Simulation summary

NaHgSc2Te4 (P4/mmm)
functional: GGA-PBE
stiffness matrix element C33: 88.00 GPa
stiffness matrix element C44: 14.70 GPa
Poisson's ratio (Voigt–Reuss–Hill average): 0.309
polycrystalline longitudinal elastic wave velocity vl: 3.564 km s⁻¹
shear sound speed (polycrystalline): 1.875 km s⁻¹
ΘD (elastic): 205.9 K

CuS2 (Pa-3), -2% uniaxial strain along [111]
functional: PET-OMat-S (machine-learned potential)
V/N: 16.2 Å³ per atom
experiment: unstrained CuS2 (Pa-3): volume = 16.17 Å³/atom (diffraction)

GeSSe, sheet, +1.2% uniaxial strain in its plane, at right angles to a shortest lattice vector
functional: GGA-PBE
remark: doubtful: the gap is so narrow that the bands may be crossed or inverted
calculated Eg: 0.07 eV

Ba2SrPbHf4O12 (I4/mmm), uniaxial strain ∥ [100]: -0.8%
functional: GGA-PBE
V/N: 14.5 Å³ per atom

MnI2, freestanding sheet, uniaxial strain of +1% parallel to the shortest primitive vector
functional: GGA-PBE
mh* (harmonic average over directions): 0.599 m_0
maximum local spin moment: 4.208 μB

Mn3Pt2Si (I-42d)
functional: GGA-PBE
lattice parameter a: 8.007 angstrom
length of lattice vector c: 11.34 angstrom

In2Al5AsSb4P2 (Cm), uniaxial strain ∥ [100]: +1%
functional: HSE06+D3(BJ)-ATM
calculated Eg: 1.19 eV

In2PAs (P-4m2), +2% uniaxial strain along [001], other dimensions held
functional: GFN1-xTB (tight binding)
lowest zone-centre optic mode frequency (negative when imaginary): 40.63 cm-1

Mn2ZrSnO6 (R3)
functional: HSE
calculated Eg: 3.40 eV

Ti2NbVS8 (Pmmm), shear strain of +4.5% between the [010] and [100] directions
functional: AM05
DOS within ~0.4 eV of EF: 0.480 states/eV per atom
maximum local spin moment: 0.000 μB

InGa2Sb3 (C222)
functional: GGA-PBEsol
mass per unit volume: 5.621 g/cm^3
mean nearest-neighbor separation: 2.683 angstrom
lattice parameter a: 6.244 angstrom
b-axis length: 18.72 angstrom
length of lattice vector c: 6.264 angstrom
average distance from the Sb site to its 4 nearest neighbors: 2.708 angstrom

RhCo (R-3m)
functional: CHGNet 0.3.0 (machine-learned potential)
V/N: 12.7 Å³ per atom